Simulation summary

Within MACE-MPA-0 (machine-learned potential), BaBi₂O₂Se₃Sr [#8] is found to have a formation enthalpy of -1.59 eV atom⁻¹.

Within TASK, the La-Y-Cd compound LaY₂Cd [#123] is found to have a DOS within ~0.2 eV of E_F of 1.050 states/eV per atom and a mean Fermi speed of 3.209 10⁵ m/s.

lithium yttrium ruthenium oxide (LiY₂RuO₆) [#14] was studied in HSE06 (remark: not the ground state), where its formation enthalpy equals -2.58 eV atom⁻¹.

TaGa [Cmcm] was studied in r2SCAN+rVV10, where its calculated E_g equals 0.00 eV.

Within PET-MAD-S 1.6 (machine-learned potential), the Ti-Ta-Mo-Ru compound TiTaMoRu₃ [#156] (remark: doubtful: the cell is unstable against strain in DFT) is found to have a C44 of 26.10 GPa, a Poisson's ratio ν_H in the Hill approximation of 0.419, a longitudinal wave speed c_L in a polycrystal of 4.504 km/s, a polycrystalline transverse sound velocity of 1.677 km/s and a Debye temperature Θ_D from the average sound velocity of 229.4 K.

tantalum nickel phosphide (TaNiP) [#194] (cell parameters taken from HfNiP) was studied in r2SCAN, where its magnetic moment per atom equals 0.00 μB/atom.

Within PBEsol, the Li-Pd compound Li₅Pd [#189] is found to have an incompressibility of 28 GPa.

CHfN₃Nb₃ [#221] was studied in PET-OMAD-S (machine-learned potential), where its average volume per atom equals 10.8 Å³ per atom.

Ga₈Se₇Te [#156] (under uniaxial strain of +0.75% in the [11-20] direction) was studied in PET-MAD-S 1.6+D3(BJ) (machine-learned potential), where its lowest ω_opt(Γ) (< 0 if imaginary) equals 12.27 cm⁻¹.

hafnium tin sulfide (HfSnS₂) [#166] was studied in PBEsol, where its incompressibility equals 59 GPa.

Al₂B₃N₅ [#119] (P = 8 GPa) was studied in r2SCAN, where its average volume per atom equals 7.4 Å³ per atom.

FI₂KSn [#11] (+3% biaxial strain parallel to (001), zero out-of-plane strain) was studied in r2SCAN+D3(BJ), where its average nearest-neighbour interatomic distance equals 2.659 angstrom, its shortest I–neighbor distance in the first coordination shell equals 3.180 angstrom and its maximum distance from I to its first-shell neighbors equals 3.214 angstrom.

Within WC+SOC, BaCaPBr [R3m] is found to have a m_e* of 0.49 m_e.

silver zinc aluminum sulfide (AgZn₂AlS₄) [#121] was studied in r2SCAN+D3(BJ), where its directional harmonic mean hole mass ⟨1/m_h*⟩⁻¹ equals 0.700 m_e and its ω_max(Γ) of the simulation cell equals 456.5 cm⁻¹.

yttrium scandium aluminum nitride (YScAl₂N₄) [#12] ((010) in-plane biaxial strain of +2.4%) was studied in r2SCAN, where its E(ε) − E(0) equals 13.84 meV atom⁻¹ and its average in-plane normal stress (+ tensile, − compressive) equals 8.265 GPa.

Experimentally, Li3LaAs2 (P-3m1) has a = 4.357 Å (single crystal, single-crystal X-ray diffraction). Within PBEsol, lithium lanthanum arsenide (Li₃LaAs₂) [#164] is found to have a mass per unit volume of 4.595 g/cm3, an average nearest-neighbour interatomic distance of 2.679 angstrom, a length of lattice vector a of 4.308 angstrom, a lattice constant c of 6.961 angstrom and an average distance from the La site to its 6 nearest neighbors of 3.073 angstrom.